YPtSb (F-43m) by r2SCAN+rVV10 -> calculated band gap 0.6 eV [measured: band gap 0.16 eV (high-temperature resistivity)]
AlTe (P63/mmc) by HSE06 -> calculated band gap 1.4 eV
PbB6O10 (C2/c) by HSE06 -> calculated band gap 4.7 eV
B33 ZrAl by r2SCAN -> calculated band gap 0.0 eV [measured: band gap 0 eV (metallic, no gap)]
BN (boron nitride) (P4_2/mnm) by HSE06 -> calculated band gap 6.1 eV [measured: BN (hexagonal, P63/mmc): band gap 5.8 eV (298 K)]
LiAl2SbO6 (R3) by r2SCAN -> calculated band gap 4.0 eV
HfFe4Si2 (Pnnm) by r2SCAN -> calculated band gap 0.0 eV
Sr2CoRuO6 (P1) by r2SCAN -> calculated band gap 0.6 eV
LiTaRhIn (F-43m) by HSE06 -> calculated band gap 1.6 eV
TlAl(SO4)2 (anhydrous thallium alum) (R-3m) by HSE06 -> calculated band gap 5.7 eV
scheelite-type barium molybdate(VI) by PBE -> calculated band gap 4.0 eV [measured: optical gap 4.3 eV (scheelite, powder, solid-state synthesis at 900 C, crystallite size 154 nm, UV-Vis absorption)]
KLi2AlF6 (P6_3mc) by r2SCAN -> calculated band gap 7.9 eV
Ga2TeS2 (I4_1md) by HSE06 -> calculated band gap 3.0 eV
BeMn4Se5 (I-4) by HSE06 -> calculated band gap 3.1 eV
Cs5CuO2Se (P4/mmm) by HSE06 -> calculated band gap 2.1 eV
KScO2 (I-42d) by HSE06 -> calculated band gap 5.3 eV